We ran DFT-PBE on CdHgZn2S4 (space group P3m1) (+2% biaxial strain in the (10-10) plane) and found that its calculated band gap is 0.67 eV. When Cd4SbB3O10 (space group Cm) is calculated with PBE+D4, the CBM effective mass is 0.91 mₑ. When magnesium titanate (MgTiO3) (space group P4mm, tetragonal) is calculated with r²SCAN+D3(BJ) (remark: doubtful), the directionally averaged hole effective mass (harmonic mean) is 1.394 mₑ. When Ta2MoZn (space group Fm-3m) is calculated with PET-OMAD-S (machine-learned potential), the volume per atom is 16.1 Å³ per atom. We ran DFT-PBEsol on Co2Mn2N (space group Cmmm, orthorhombic) (+3% shear deformation between [010] and [100]) and found that its net magnetization is 1.32 μB/atom. We ran revTPSS on yttrium chromite (YCrO3) (space group Pnma, orthorhombic) (+2% (100) biaxial strain, out-of-plane dimension fixed) (remark: not the ground state; doubtful) and found that its CBM effective mass is 1.85 mₑ. When InCuLiS3 (space group Imm2, orthorhombic) is calculated with DFT-PBE, the volume per atom is 19.3 Å³ per atom. When Pb3Se2Te (space group Immm, orthorhombic) is calculated with PET-OMat-S (machine-learned potential), the volume per atom is 31.8 Å³ per atom. When Hf2N2S (space group P6_3/mmc, hexagonal) (under biaxial strain of -4.5% in the (0001) plane) is calculated with PET-OMat-S (machine-learned potential), the volume per atom is 13.5 Å³ per atom. When MnFe2Co4Ni5 (space group Pmmm) (+3.6% uniaxial strain along [001], other dimensions held) is calculated with r²SCAN+rVV10, the net magnetization is 1.64 μB/atom. We ran DFT-r2SCAN on tungsten triselenide (WSe3) (space group P6/mmm, hexagonal) and found that its near-Fermi-level density of states (DOS, window half-width ≈ 0.4 eV) is 0.656 states/eV per atom, its isotropic shear modulus μ (Hill approximation) is 32.90 GPa, its Young's modulus E in the Hill approximation is 84.16 GPa, its c11 is 129.0 GPa, its c12 is 34.14 GPa and its c13 is 21.59 GPa. We ran GW (G₀W₀@PBE) on ZrTiO4 (space group Pmma) and found that its calculated band gap is 3.63 eV. Experimentally, ZrTiO4 (alloy, Pbcn) has a band gap of 3.65 eV (diffuse reflectance at room temperature). When Zr3GeO8 (space group I-42m, tetragonal) ([100] axis strained uniaxially by +0.5%) is calculated with rigid-ion Morse (force field), the strain-induced change in total energy is -23.04 meV per atom and the uniaxial tensile stress (negative in compression) is -7.321 GPa. We ran DFT-PBE on CaKCO3F (space group P-6m2, hexagonal) and found that its volume per atom is 14.8 Å³ per atom. In experiments on CaKCO3F (P-6m2), the volume is 14.34 Å³/atom (295 K, diffraction). We ran DFT-HSE06 on a two-dimensional crystal of BiAs5Se2Te7 and found that its ionization potential is 5.31 eV. We ran DFT-PBEsol on NiCr3C4 (space group Pmmm) (remark: doubtful: it includes the strain energy of another functional's geometry) and found that its formation enthalpy is 0.33 eV/atom. We ran PBE+U on SnAl5Gd3O14 (space group P321, trigonal) and found that its formation enthalpy is -3.41 eV/atom. We ran DFT-PBEsol on RuFe2Co (space group P4/mmm) and found that its volume per atom is 11.7 Å³ per atom. When AlBAs2 (space group P-6m2, hexagonal) is calculated with PBE+D3(BJ) (remark: doubtful), the isotropic shear modulus μ (Hill approximation) is 25.00 GPa, the Young's modulus E in the Hill approximation is 64.29 GPa, the c11 is 195.0 GPa, the c12 is 114.9 GPa, the c13 is 7.25 GPa and the c33 is 27.20 GPa. When 3C-silicon carbide (+3% (111) biaxial strain, out-of-plane dimension fixed) is calculated with GFN1-xTB (tight binding), the strain-induced change in total energy is 31.15 meV per atom and the mean in-plane normal stress in the tension-positive convention is 13.83 GPa. We ran DFT-PBE on Zn3CuO4 (space group C2/m, monoclinic) and found that its net magnetization is 0.12 μB/atom. When SnGe3Si8 (space group P3m1, trigonal) is calculated with GFN1-xTB (tight binding), the volume per atom is 23.2 Å³ per atom. When magnesium oxide (MgO) (space group Fm-3m, cubic) is calculated with DFT (LDA), the static dielectric constant is 9.7. As measured, it has a static permittivity of 9.65. We ran PET-OMat-S (machine-learned potential) on Nb2Ta2CN3 (space group P3m1, trigonal) (under biaxial strain of +1% in the (0001) plane) and found that its volume per atom is 11.1 Å³ per atom.